Calculated properties

## CdAg6Cl8 (space group Fm-3m)
PBEsol results
density: 5.375 g/cm³
mean distance to the nearest neighbour: 2.677 Å
lattice constant a: 10.88 Å
mean distance from the Cd site to its 6 nearest neighbours: 2.626 Å

## Li2TaNbO6 (space group C2), -4.5% biaxial strain in the (001) plane
HSE06@PBE results
calculated smallest direct gap: 5.323 eV

## orthorhombic FeIr2Sn3 (space group Cmmm)
r2SCAN results
net magnetic moment: 0.4 μB/atom

## Sr2TiPbO6 (space group Fm-3m)
PBEsol results
volume: 13 Å³/atom

## tetragonal K2PbSnBr6 (space group P4/mmm)
r²SCAN+rVV10 results
volume: 39 Å³/atom

## rhombohedral Ti5Al2C3 (space group R-3m), under biaxial strain of -3% in the (0001) plane, other dimensions fixed
PBE results
mean distance to the nearest neighbour: 2.225 Å
shortest distance from Al to its first shell of neighbours: 2.845 Å
longest distance from Al to its first shell of neighbours: 2.982 Å

## Hg4Te3Se (space group P-43m), +0.8% uniaxial strain along [110]
LDA results
density: 8.127 g/cm³
mean distance to the nearest neighbour: 2.715 Å
shortest distance from Se to its first shell of neighbours: 2.672 Å
longest distance from Se to its first shell of neighbours: 2.674 Å
mean transverse strain: -0.300 %

## tetragonal Na3In (space group I4/mmm), at 4 GPa
PBEsol results
lattice constant a: 4.546 Å
lattice constant c: 9.255 Å
density: 3.191 g/cm³
mean distance to the nearest neighbour: 3.215 Å
shortest distance from Na to its first shell of neighbours: 3.215 Å
longest distance from Na to its first shell of neighbours: 3.243 Å

## trigonal Se (space group P3221), -2.25% uniaxial strain along [11-20], other dimensions held
PBE+D3(BJ) results
mean electron effective mass: 0.09 m_e

## MoAl3 (space group I4/mmm), +0.8% uniaxial strain along [110]
PBE results
volume: 15 Å³/atom
lab value: unstrained MoAl3 (Cm): volume = 15.11 Å³/atom (diffraction)

## rhombohedral ordered Sc0.5In0.5N (space group R-3m)
PET-MAD-S 1.6+D3(BJ) (machine-learned potential) results
elastic constant C44: 95.49 GPa

## SC16 GaAs (space group Pa-3)
r2SCAN results
formation energy: -0.3 eV/atom
lab value: GaAs (F-43m): formation enthalpy = -87.8 kJ/mol (at 298 K, by tin solution calorimetry)

## tetragonal LiCuIn2Se4 (space group I-4), (001) biaxial strain, ε = -1%
PET-OMat-S (machine-learned potential) results
energy relative to the unstrained cell: 0.765 meV/atom
mean in-plane stress, positive in tension: -0.476 GPa

## germanium disulphide (GeS2), 2D sheet, uniaxial strain of +1.5% in the sheet plane, transverse to the shortest primitive vector
r2SCAN results
electron affinity: 4.2 eV

## LiNbO3-type manganese metastannate, at 2.5 GPa
r2SCAN results
net magnetic moment: 1.0 μB/atom

## Hf2NP (space group R-3m)
rev-vdW-DF2 results
volume: 14 Å³/atom

## orthorhombic Hf9Ni5Ge8 (space group Immm)
PBE results
largest spin moment on one atom: 0.000 μB

## rhombohedral LuSc3AlN5 (space group R3m)
MACE-MPA-0 (machine-learned potential) results
bulk modulus: 205 GPa

## MgZnO2 (space group Fmm2)
PBEsol results
static dielectric constant: 7

## orthorhombic Mg2PtO4 (space group Imma), uniaxial strain ∥ [001]: -1.5%
LDA results
mean electron effective mass: 0.70 m_e

## cubic iron monoaluminide (FeAl) (space group Pm-3m)
PBEsol results
net magnetic moment: 0.3 μB/atom

## monoclinic InScO3 (space group C2/m)
PBE results
mean electron effective mass: 0.42 m_e

## Sn2Ge3Si3 (space group Cm)
r2SCAN results
volume: 24 Å³/atom

## orthorhombic Sr2ZrSnO6 (space group Pmm2)
MACE-MPA-0 (machine-learned potential) results
lowest optical phonon at the zone centre (negative if imaginary): 11.80 cm⁻¹

## monoclinic NaVO2 (space group C2/m)
PBE results
density of states within about 0.4 eV of the Fermi level: 0.531 states/eV per atom
largest spin moment on one atom: 1.530 μB
lab value: ordered moment = 0.98 μB (powder, for V)

## monoclinic ordered Ga0.5Al0.5P (space group Pm), Pm atomic arrangement with 56% mixed pairs
PBEsol results
energy relative to the Pm order with 44% unlike pairs: 0.554 meV/atom

## monoclinic Sc3InAlN5 (space group Cm)
PBE results
mean electron effective mass: 0.46 m_e

## rhombohedral ordered Zr0.5Hf0.5C (space group R-3m)
r²SCAN+SOC results
density of states within about 0.2 eV of the Fermi level: 0.126 states/eV per atom

## trigonal HfMoCN (space group P3m1), (0001) biaxial strain, ε = -3.6%
r2SCAN results
density of states within about 0.2 eV of the Fermi level: 0.795 states/eV per atom
mean Fermi velocity: 2.990 10⁵ m/s
energy relative to the unstrained cell: 27.78 meV/atom
mean in-plane stress, positive in tension: -9.674 GPa

## tetragonal ordered Sn0.25Si0.25Ge0.5 (space group I-42d), +2% axial strain along [001] at fixed cross-section
B3PW91 results
calculated band gap: 0.9 eV

## trigonal ordered Cd0.5Zn0.5O (space group P3m1)
LDA results
volume: 14 Å³/atom

## tetragonal BaZrIn6 (space group P4/mmm), uniaxial strain ∥ [001]: +2%
revPBE results
calculated band gap: 0.0 eV